Simulation summary

## Rb$_{7}$BaHfNb$_{7}$O$_{24}$ (R3m)
DFT (r2SCAN) results
V/N: 13.8 Å³ per atom

## Be$_{3}$CoSe$_{4}$ (I$\bar{4}$2m)
DFT (r2SCAN) results
V/N: 18.3 Å³ per atom

## NaMnN$_{2}$ (I$\bar{4}$2d), spin-restricted
DFT (r2SCAN) results
V/N: 12.7 Å³ per atom

## Y$_{3}$CuP$_{3}$ (P6$_{3}$/mmc)
DFT (r2SCAN) results
V/N: 20.4 Å³ per atom

## ScBr3 (R-3c)
DFT-PBEsol results
V/N: 28.1 Å³ per atom

## Hf3InB4 (P-6m2)
DFT (r2SCAN) results
V/N: 12.9 Å³ per atom

## CuGeSi3As3 (R3m)
DFT (r2SCAN) results
V/N: 20.8 Å³ per atom

## SiP$_{4}$SeCl$_{2}$ (P2$_{1}$/c)
r2SCAN+rVV10 results
V/N: 26.1 Å³ per atom

## MgGe2F6 (Pmn21)
r2SCAN+rVV10 results
V/N: 14.1 Å³ per atom

## PbCoGeO$_{4}$ (P2$_{1}$)
r2SCAN+U results
V/N: 15.2 Å³ per atom

## LiRu$_{7}$N (Amm2)
DFT (r2SCAN) results
V/N: 12.5 Å³ per atom

## Zn2TiO4 (P4122)
B3LYP results
V/N: 11.1 Å³ per atom
expt.: volume = 10.81 Å³/atom (diffraction)

## ZrSnGe$_{2}$Se$_{6}$ (P312)
r2SCAN+rVV10 results
V/N: 26.7 Å³ per atom

## CsYMgS$_{3}$ (Cmcm)
r2SCAN+rVV10 results
V/N: 27.9 Å³ per atom

## Y$_{3}$C$_{2}$S (P6$_{3}$/mmc)
DFT-PBEsol results
V/N: 17.7 Å³ per atom

## Zr$_{2}$RhIrGeTe (Pmm2)
DFT (r2SCAN) results
V/N: 20.1 Å³ per atom

## Ni$_{3}$P (trinickel phosphide) (P$\bar{3}$c1)
DFT (r2SCAN) results
V/N: 10.6 Å³ per atom
expt.: Ni3P (I-4): volume = 10.98 Å³/atom (diffraction)

## Sc$_{2}$CuN (P4/nmm)
DFT (r2SCAN) results
V/N: 14.1 Å³ per atom

## Al2S3 (I41/amd)
DFT (r2SCAN) results
V/N: 18.6 Å³ per atom

## Bi$_{2}$HfO$_{4}$F$_{2}$ (I4/mmm)
hybrid DFT (HSE06) results
V/N: 13.2 Å³ per atom

## CmVO$_{4}$ (I4$_{1}$/amd)
r2SCAN+U results
V/N: 14.3 Å³ per atom

## rock-salt yttrium monophosphide
DFT (r2SCAN) results
V/N: 22.9 Å³ per atom
expt.: volume = 22.69 Å³/atom (diffraction)

## VWN$_{2}$ (Pbcm)
DFT (r2SCAN) results
V/N: 9.8 Å³ per atom

## MgAl$_{2}$SiAs$_{4}$ (Pmc2$_{1}$)
DFT (r2SCAN) results
V/N: 23.1 Å³ per atom